Q: What does DFT-HSE06 give for AsO$_{6}$SbSc$_{2}$ in R3m, No. 160?
A: The computed minimum direct band gap is 5.225 eV and the hole effective mass m$_{h}$* harmonically averaged over directions is 2.413 m0.

Task: estimate the SCAN+rVV10 result for Mg$_{2}$O$_{7}$Sb$_{2}$ in C2/m, No. 12.
Answer: CBM effective mass 0.36 m0

Q: What does MS2 give for GaH$_{6}$PbTl in P3m1, No. 156?
A: The ΔE$_{f}$ is 0.3 eV per atom.

Q: What does B3LYP+SOC give for Gd2S3-type O$_{3}$Y$_{2}$?
A: The computed minimum direct band gap is 4.703 eV.
As measured, O3Y2 (Ia-3) has a band gap of 5.7 eV.

Q: What does DFT-HSE06 give for MgLaNi2P2 in P-3m1 (-1.5% biaxial strain in the (11-20) plane)?
A: The lowest zone-center optical phonon frequency (negative if imaginary) is 120.7 cm-1.

Q: What does PET-MAD-S 1.6 (machine-learned potential) give for ordered Sr$_{0.5}$Ca$_{1.5}$Zn in P4mm, No. 99?
A: The elastic tensor component C$_{44}$ is 17.20 GPa, the Voigt-Reuss-Hill Poisson ratio ν$_{VRH}$ is 0.206, the longitudinal sound velocity v$_{l}$ (polycrystalline) is 3.966 km/s, the polycrystalline transverse sound velocity is 2.413 km/s and the elastic Debye temperature θ$_{D}$ is 250.0 K.

Task: estimate the DFT-PBEsol result for AlSeTi in P4/nmm, No. 129 (using the ZrAlSe cell parameters).
Answer: average nearest-neighbor distance ⟨d$_{NN}$⟩ 2.684 Å and mean Ti-site bond distance (CN = 9) 2.866 Å

Q: What does PET-OMAD-S (machine-learned potential) give for AgO$_{3}$Ta in C2/m, No. 12?
A: The V/N is 14 Å³ per atom.
In the lab, AgO3Ta (R3c) shows a volume of 12.10 Å³/atom (diffraction).

Q: What does r2SCAN+SOC give for TaMo2Si2C5 in P3m1?
A: The electronic DOS in a window of about ±0.2 eV centered on the Fermi energy is 0.374 states/eV per atom.

Q: What does PET-OMat-S (machine-learned potential) give for MnPtZr in P4/nmm, No. 129 (remark: not the ground state)?
A: The V/N is 17 Å³ per atom.

Task: estimate the DFT-r2SCAN result for LiO in Immm, No. 71.
Answer: V/N 8 Å³ per atom
When LiO (P63/mmc) is measured, the volume is 8.47 Å³/atom (diffraction).

Q: What does vdW-DF-cx give for SnTi$_{3}$ in Pm-3m, No. 221 (uniaxially strained by +1% along [111])?
A: The V/N is 18 Å³ per atom.

Q: What does DFT-PBEsol give for AgSn$_{2}$Te$_{3}$ in Immm, No. 71?
A: The ΔE$_{f}$ is -0.2 eV per atom.

Q: What does DFT-PBEsol give for Al$_{3}$BN$_{3}$P in Amm2, No. 38?
A: The calculated density is 3.078 g cm⁻³, the average nearest-neighbor distance ⟨d$_{NN}$⟩ is 1.803 Å, the cell length a is 3.144 Å, the b is 6.299 Å, the length of lattice vector c is 8.976 Å and the mean B-site bond distance (CN = 4) is 1.793 Å.

Q: What does DFT-HSE06 give for SSe$_{2}$TeZn$_{4}$ in Pmm2, No. 25 ([100]–[010] shear strain: +2.4%)?
A: The computed minimum direct band gap is 1.993 eV, the energy difference ΔE with respect to the unstrained lattice is 0.798 meV/atom and the τ is 0.450 GPa.

Q: What does r2SCAN0 give for Al$_{5}$AsP$_{3}$Sb in R3m, No. 160?
A: The computed bandgap is 1.5 eV.